marcasite-type RuSb2 (Pnnm) by r²SCAN (remark: doubtful: the gap is so narrow that the bands may be crossed or inverted) → computed direct band gap 0.609 eV [observed: smallest direct gap = 0.79 eV (orthorhombic marcasite-type, single crystal, along c, infrared reflectivity)]
ZnN2 (C2/m), in the HgN2 lattice by HISS → computed direct band gap 1.292 eV
hexagonal LiO (P63/mmc), +2% biaxial strain in the (11-20) plane by BEEF-vdW → average volume per atom 8.6 Å³ per atom [observed: unstrained LiO (P63/mmc): volume = 8.47 Å³/atom (diffraction)]
BaB2PbO6 (R-3) by PBEsol → computed bandgap energy 2.02 eV
zinc-blende GaSb (F-43m), -1% biaxial strain in the (001) plane by M06-SX → computed bandgap energy 1.10 eV [observed: unstrained GaSb (zincblende, F-43m): band gap = 0.81 eV (4 K)]
YTi2N3 (I4/mmm) by r²SCAN → DOS within ~0.2 eV of EF 0.403 states/eV per atom
L12 MnNi3 (Pm-3m) by LDA → magnetization M 1.13 μ_B/atom [observed: saturation moment per atom = 1.02 μB (atomically ordered)]
KAuSe (Cmcm) by PET-OMat-S (machine-learned potential) → average volume per atom 32.6 Å³ per atom [observed: volume = 29.27 Å³/atom (diffraction)]
AgInSnS4 (I-4) by r²SCAN (remark: without LO-TO splitting) → highest phonon wavenumber at q = 0 (without LO–TO splitting) 345 1/cm
CdZn2S2Se (R3m) by HSE06 → computed bandgap energy 1.77 eV
rhombohedral Sb, +3% biaxial strain parallel to (10-10), zero out-of-plane strain by HSE12s → computed bandgap energy 0.00 eV [observed: unstrained Sb (amorphous): band gap = 0.1 eV]
ordered Ba1.5Sr0.5HfS4 (C2) by r²SCAN → mean nearest-neighbour distance of S 2.391 angstrom
Ni5Pd3Ag2 (C2) by BLYP → DOS within ~0.4 eV of EF 1.420 states/eV per atom, spin polarization near EF -55.00 %, maximum site-projected spin moment 0.685 μB
Tl3Ga3SSe5 (Cm) by rVV10 → average volume per atom 28.6 Å³ per atom
Ni2AgGa (I4/mmm) by HSE03+SOC → DOS within ~0.2 eV of EF 0.269 states/eV per atom, Fermi velocity averaged over the Fermi surface 8.927 10⁵ m/s
Ga4NPSbAs (I-4) by PBEsol → computed bandgap energy 0.59 eV